{"formula": "(110) Cd₃SeS₂ surface", "sg": "Cmc2₁", "case": "6.3 Å film", "xc": "PBEsol", "calculated smallest valence-to-conduction band gap at the same k-point [eV]": 1.952}
{"formula": "GaTeCl", "sg": "Pnnm", "case": "two-dimensional (2D) nanosheet, 2 layers", "xc": "r2SCAN+D3(BJ)", "calculated smallest valence-to-conduction band gap at the same k-point [eV]": 2.765}
{"formula": "indium gallium phosphide InGaP₂", "sg": "P3m1", "case": "(112̄0) slab, 10.0 Å film", "xc": "HSE06@PBE", "calculated smallest valence-to-conduction band gap at the same k-point [eV]": 2.186, "lab value": "bulk Ga0.5In0.5P (alloy, F-43m): band gap 1.98 eV"}
{"formula": "gallium arsenide GaAs", "case": "(110) slab, 22.0 Å film", "xc": "HSE06", "calculated smallest valence-to-conduction band gap at the same k-point [eV]": 1.556, "lab value": "bulk GaAs (sphalerite, F-43m): band gap 1.42 eV (298 K)"}
{"formula": "Al2TeSe", "sg": "R3m", "case": "sheet, 3 layers", "xc": "PBE+D3(BJ)", "calculated smallest valence-to-conduction band gap at the same k-point [eV]": 1.587}
{"formula": "(110) 3C-SiC surface", "case": "6.2 Å film, hydrogen-capped", "xc": "r2SCAN+D3(BJ)", "calculated smallest valence-to-conduction band gap at the same k-point [eV]": 2.876, "lab value": "bulk SiC (3C, F-43m): smallest direct gap 6.0 eV (298 K)"}
{"formula": "rocksalt InN", "xc": "r2SCAN+D4", "calculated smallest valence-to-conduction band gap at the same k-point [eV]": 1.253, "lab value": "InN (P63mc): band gap 0.7 eV (300 K, direct)"}
{"formula": "(112̄0) Li₄PCl surface", "sg": "R3̄m", "case": "8.4 Å film", "xc": "PBEsol", "calculated smallest valence-to-conduction band gap at the same k-point [eV]": 1.348}
{"formula": "(112̄0) Mg₅S₄Se surface", "sg": "R3m", "case": "8.1 Å film", "xc": "PBE+D3", "calculated smallest valence-to-conduction band gap at the same k-point [eV]": 3.213}
{"formula": "InAl2P3", "sg": "P3m1", "xc": "HSEsol", "calculated smallest valence-to-conduction band gap at the same k-point [eV]": 2.731}
{"formula": "CdSnO3", "sg": "C2/m", "case": "(001) surface, 7.0 Å film", "xc": "HSE06@PBE", "calculated smallest valence-to-conduction band gap at the same k-point [eV]": 2.780, "lab value": "bulk CdSnO3 (Pnma): band gap 3.0 eV (powder)"}
{"formula": "yttrium scandium indium nitride YScInN₃", "case": "(010) thin film, about 7 Å thick (on the ordered crystal's own axes)", "xc": "HSE06", "calculated smallest valence-to-conduction band gap at the same k-point [eV]": 2.493}
{"formula": "rhombohedral BN", "case": "two-dimensional (2D) nanosheet, 5 layers", "xc": "LDA", "calculated smallest valence-to-conduction band gap at the same k-point [eV]": 3.931, "lab value": "BN (hexagonal (h-BN), P63/mmc): smallest direct gap 6.4 eV (film, 300 K, photocurrent spectroscopy)"}
{"formula": "Bi₂OSe₂", "sg": "P4/nmm", "xc": "HSE06@PBE", "calculated smallest valence-to-conduction band gap at the same k-point [eV]": 1.023}
{"formula": "HfZrS₂Se₂", "sg": "Cm", "xc": "HSE06@PBE", "calculated smallest valence-to-conduction band gap at the same k-point [eV]": 1.309}
{"formula": "(101̄0) Ga₃Al₃As₂PSb₃ surface", "sg": "P31m", "case": "6.3 Å film", "xc": "HSE06@PBE", "calculated smallest valence-to-conduction band gap at the same k-point [eV]": 1.393}
{"formula": "barium copper phosphide BaCuP", "sg": "P6₃/mmc", "case": "(112̄0) slab, 8.5 Å film", "xc": "PBE", "calculated smallest valence-to-conduction band gap at the same k-point [eV]": 0.528}
{"formula": "strontium cadmium fluoride SrCdF₄", "sg": "R3̄m", "case": "(112̄0) slab, 4.0 Å film", "xc": "HSE06@PBE", "calculated smallest valence-to-conduction band gap at the same k-point [eV]": 6.604}
{"formula": "Ge₂SSe", "sg": "Pmc2₁", "xc": "LDA", "calculated smallest valence-to-conduction band gap at the same k-point [eV]": 0.949, "lab value": "Ge2SSe (alloy, Pnma): smallest direct gap 1.38 eV (polarised absorption and photoreflectance)"}
{"formula": "(111) Si surface", "case": "9.5 Å film, hydrogen-capped", "xc": "HSEsol", "calculated smallest valence-to-conduction band gap at the same k-point [eV]": 2.480, "lab value": "bulk Si (Fd-3m): smallest direct gap 3.4 eV (298 K, at Γ)"}
{"formula": "cadmium chloride CdCl₂", "sg": "R3̄m", "case": "two-dimensional (2D) nanosheet, 4 layers", "xc": "LDA", "calculated smallest valence-to-conduction band gap at the same k-point [eV]": 3.313, "lab value": "bulk CdCl2 (R-3m): band gap 6.4 eV (single crystal, near-normal-incidence reflectance)"}
{"formula": "zirconium titanium oxide ZrTiO₄", "sg": "P2/c", "case": "(001) slab, 10.2 Å film", "xc": "PBE+U", "calculated smallest valence-to-conduction band gap at the same k-point [eV]": 2.382, "lab value": "bulk ZrTiO4 (alloy, Pbcn): band gap 3.65 eV (diffuse reflectance at room temperature)"}
{"formula": "GeAsSe", "sg": "Pnna", "xc": "r²SCAN", "calculated smallest valence-to-conduction band gap at the same k-point [eV]": 1.948}
{"formula": "(0001) SiSn surface", "sg": "P6̄m2", "case": "7.0 Å film, hydrogen-capped", "xc": "RPBE", "calculated smallest valence-to-conduction band gap at the same k-point [eV]": 0.542}